Relaxed structures from a DFT study of B on Sr's site in SrBi2Ta2O9 (Cmc21)

They can include metastable forms and reference structures, such as a clean host or a free molecule. Learned potentials proposed many of the starting structures, and made any amorphous part.

A periodic cell (BBi16O72Sr7Ta16, net moment 1 μB), relaxed in DD-RSH-CAM with forces of up to 0.16 eV/Å left:
112
Lattice="0 0 -11.1166 0 11.1055 -5.5583 12.5713 -2.7764 0" pbc="T T T"
O 1.675 8.404 -15.486
O 10.182 8.377 -15.495
O 6.227 8.5 -15.159
O 8.674 4.525 -14.178
O 0.002 6.759 -14.154
O 3.893 7.296 -14.209
Ta 10.508 4.178 -14.03
Ta 2.062 6.953 -14.033
Sr 0.002 9.629 -13.956
Bi 4.985 3.96 -13.396
Bi 7.534 6.725 -13.428
Bi 5.033 9.537 -13.412
O 10.663 8.322 -12.759
O 1.731 2.827 -12.707
O 10.556 2.773 -12.733
O 2.034 5.548 -12.732
O 10.868 5.528 -12.681
O 1.709 8.303 -12.681
O 6.192 8.113 -12.367
O 6.225 2.587 -12.345
O 6.345 5.355 -12.341
O 8.687 1.092 -11.421
O 3.895 3.843 -11.403
O 8.678 6.632 -11.417
O 3.897 9.404 -11.411
O 0.007 4.434 -11.263
O 0.003 9.908 -11.292
Ta 10.539 1.361 -11.23
Ta 2.041 4.139 -11.227
Sr 0.001 6.959 -11.233
Ta 10.509 6.975 -11.243
Ta 2.059 9.75 -11.241
Bi 7.479 -1.224 -10.713
Bi 5.095 1.587 -10.689
Bi 5.033 7.136 -10.671
Bi 7.552 4.361 -10.641
B 0.004 0.598 -10.465
O 10.504 8.399 -9.965
O 2.389 0.051 -9.941
O 10.514 2.875 -9.948
O 10.87 5.624 -9.887
O 2.071 5.656 -9.948
O 1.703 8.399 -9.886
O 10.74 0.102 -9.809
O 1.833 2.881 -9.805
O 6.355 0.179 -9.6
O 6.246 2.966 -9.584
O 6.354 5.752 -9.6
O 6.235 8.5 -9.588
O 0.004 0.935 -9.127
O 8.688 4.592 -8.562
O 0 6.762 -8.552
Ta 10.375 -1.358 -8.51
Ta 2.194 1.416 -8.512
Sr 0.001 4.203 -8.503
Ta 10.523 4.203 -8.467
Ta 2.058 6.983 -8.464
O 3.885 7.392 -8.542
Sr -0.001 9.766 -8.491
O 8.595 -1.04 -8.424
O 3.98 1.74 -8.429
Bi 7.524 6.728 -7.914
Bi 5.061 9.502 -7.945
Bi 7.53 1.193 -7.843
Bi 5.017 3.956 -7.83
O 10.981 -0.07 -7.152
O 1.919 -0.011 -7.203
O 1.588 2.701 -7.153
O 10.517 2.758 -7.179
O 2.048 5.536 -7.181
O 10.461 8.248 -7.2
O 10.963 5.594 -7.076
O 1.601 8.37 -7.076
O 6.333 -0.177 -6.784
O 6.245 2.618 -6.761
O 6.322 5.393 -6.802
O 6.272 8.202 -6.804
O 8.705 0.968 -5.855
O 3.86 3.761 -5.868
O 12.569 1.629 -5.808
O 8.607 6.539 -5.814
O 3.964 9.321 -5.825
Ta 10.545 1.359 -5.7
Ta 2.027 4.135 -5.701
Sr 0.001 6.922 -5.685
Ta 10.37 6.961 -5.675
Ta 2.203 9.737 -5.681
Sr -0.001 1.359 -5.647
O 12.568 7.635 -5.37
Bi 7.594 -1.157 -5.068
Bi 7.502 4.315 -5.08
Bi 5.039 7.112 -5.093
Bi 5 1.566 -5.035
O 2.066 0.067 -4.409
O 10.519 2.805 -4.409
O 2.044 5.579 -4.41
O 10.896 5.625 -4.366
O 10.904 0.043 -4.347
O 1.669 2.817 -4.346
O 6.348 0.159 -3.998
O 6.207 2.94 -4.001
O 6.321 5.709 -4.016
O 12.57 -1.602 -3.063
O 8.71 -0.977 -3.046
O 3.865 1.767 -3.038
Sr 0.002 4.198 -2.883
Ta 10.557 -1.354 -2.838
Ta 2.016 1.422 -2.837
Bi 7.608 1.197 -2.288
O 2.095 -0.084 -1.644
O 10.851 0.049 -1.589
O 6.363 -0.157 -1.227
